compound & space group & case & measured & functional & remark & volume [Å³/atom] \\
\hline
Sc3Ru2 & P63/m & - & - & PET-MAD-S 1.6 (machine-learned potential) & - & 19.8 \\
Li3Si & Pm-3m & - & - & PBEsol & - & 15.0 \\
HfNbC2 & P-6m2 & - & - & PET-OMat-S (machine-learned potential) & - & 12.4 \\
tetragonal zinc fluoride & - & - & volume = 11.56 Å³/atom (293 K, diffraction) & PBE & doubtful & 12.2 \\
Sn4PbS3Te2 & R3m & - & - & PET-OMat-S (machine-learned potential) & - & 28.4 \\
NbW2Mo & Pm & -0.75% uniaxial strain along [100] & - & PET-MAD-S 1.6 (machine-learned potential) & - & 16.3 \\
PbHfO3 & P4mm & - & PbHfO3 (Pbam): volume = 13.97 Å³/atom (diffraction) & MS2 & - & 14.0 \\
ordered Cd0.5Zn0.5S0.5Se0.5 & Pmm2 & +2% biaxial strain parallel to (010) & - & LDA & - & 23.7 \\
FePtCo6 & Cmcm & - & - & PET-OMat-S (machine-learned potential) & - & 11.7 \\
ilmenite zinc metastannate & - & external pressure of 4.5 GPa & - & LDA & - & 10.9 \\
sulphotsumoite (Bi3Te2S) & - & -2.4% biaxial strain parallel to (0001) & - & PBE+D3+SOC & - & 31.5 \\
ordered Ga0.5Al0.5P & P-4m2 & ε_[100] = -0.8%, uniaxial & - & SevenNet-0 (machine-learned potential) & - & 20.8 \\
SrPdCoBi2 & P21/m & - & - & PBE & - & 24.9 \\
PdCuCoSn & P3m1 & - & - & PBEsol & - & 15.8 \\
TaReS2Te2 & P-6m2 & - & - & PBE+D3(BJ) & - & 21.1 \\
MoCo2 & Fd-3m & - & - & r2SCAN & doubtful & 12.3 \\
Ga2AlBN4 & Pm & -3% biaxial strain in the (001) plane & - & SevenNet-0 (machine-learned potential) & - & 9.4 \\
nevskite (bismuth monoselenide) & - & -0.5% biaxial strain parallel to (0001) & unstrained BiSe (Fm-3m): volume = 26.87 Å³/atom (diffraction) & r²SCAN+D3(BJ) & - & 29.9 \\
In4Se3S & P3m1 & P3m1 order with 17% unlike pairs & - & PBE+D3(BJ) & - & 28.4 \\
Ge2Ga2S5 & P-3m1 & - & - & LDA & - & 18.2 \\
La4MgOS6 & P63mc & ε_[0001] = +2%, uniaxial & - & r2SCAN & - & 22.7 \\
HfTiN & Cmmm & ε_[010] = -2%, uniaxial & - & PET-OMAD-S (machine-learned potential) & - & 13.4 \\
selenium & P3121 & - & volume = 27.26 Å³/atom (diffraction) & PBE+D3(BJ) & - & 24.2 \\
titanium monosilicide & Cmmm & +2% biaxial strain parallel to (100) & - & vdW-DF2 & - & 16.0 \\
ordered Pt2Ge0.5Si0.5 & P-6 & - & - & MACE-MPA-0 (machine-learned potential) & - & 15.3 \\
MnPt3O8 & C2/m & - & - & PBE & - & 10.7 \\
InB3N2P2 & Amm2 & - & - & PBEsol & - & 12.0 \\
YCr6Ge6 & P6/mmm & ε_[0001] = +0.5%, uniaxial & - & PET-OMAD-S (machine-learned potential) & - & 13.9 \\
ordered In0.5Ga0.375Al0.125N & P3m1 & -0.5% biaxial strain parallel to (11-20) & - & GFN1-xTB (tight binding) & - & 14.9 \\
BaPbBr6 & R-3m & - & - & PBEsol & - & 34.2 \\
Ta2NbN3 & P-6 & -2.25% biaxial strain parallel to (10-10) & - & PBE & - & 11.2 \\
Pb3C2Ge & P3m1 & external pressure of 1 GPa & - & r2SCAN & - & 22.4 \\